Computed values

CHGNet 0.3.0 (machine-learned potential) gives HfZr2SnO8 in Amm2 an atomic volume of 12 Å3/atom.
GGA-PBE predicts that rhombohedral In2PCl in R-3m, no. 166 has an atomic volume of 26 Å3/atom.
r²SCAN gives orthorhombic HfSi in Cmmm, no. 65 an atomic volume of 17 Å3/atom. In the lab, HfSi (Pnma) shows a volume of 16.97 Å³/atom (diffraction).
GGA-PBE predicts that rhombohedral Hf2ZrN2 in R-3m, no. 166 (+2.4% biaxial strain parallel to (10-10)) has an atomic volume of 15 Å3/atom.
GGA-PBEsol predicts that tetragonal Pb2TiSnO6 in P4/mmm, no. 123 (at 12 GPa) has an atomic volume of 12 Å3/atom.
rev-vdW-DF2 predicts that monoclinic Sn2Ge2SeSTe2 in Pm, no. 6 (+3% biaxial strain parallel to (001)) has an atomic volume of 28 Å3/atom.
GGA-PBE predicts that orthorhombic Ga2Al2P3As in Amm2, no. 38 (uniaxial strain ε = -1.2% along [010]) has an atomic volume of 21 Å3/atom.
GGA-PBE predicts that Fe2PtNi in P2/m (+0.75% biaxial strain in the (001) plane) has an atomic volume of 13 Å3/atom.
DFT-LDA gives NaYS2 in R-3m an atomic volume of 21 Å3/atom. Measurements on it find a volume of 22.49 Å³/atom (302 K, diffraction).
SevenNet-0 (machine-learned potential) gives trigonal InAlSb2 in P3m1, no. 156 an atomic volume of 33 Å3/atom.
MACE-MPA-0 (machine-learned potential) predicts that α-Ga (uniaxial strain ε = -1.6% along [010]) has an atomic volume of 20 Å3/atom. When unstrained Ga (Cmce) is measured, the volume is 19.59 Å³/atom (diffraction).
GGA-PBE gives orthorhombic YScIn2N4 in Fmmm, no. 69 (uniaxial strain ε = +1.5% along [010]) an atomic volume of 13 Å3/atom.
GGA-PBE gives ω-Mo an atomic volume of 16 Å3/atom. When Mo (Im-3m) is measured, the volume is 15.58 Å³/atom (diffraction).
GFN1-xTB (tight binding) gives monoclinic HfTi3O8 in C2/m, no. 12 an atomic volume of 10 Å3/atom.
GGA-PBE predicts that hexagonal HfTaNb2C4 in P-6m2, no. 187 has an atomic volume of 14 Å3/atom.
GGA-PBE gives rhombohedral Cu2TaNbO6 in R3, no. 146 an atomic volume of 11 Å3/atom.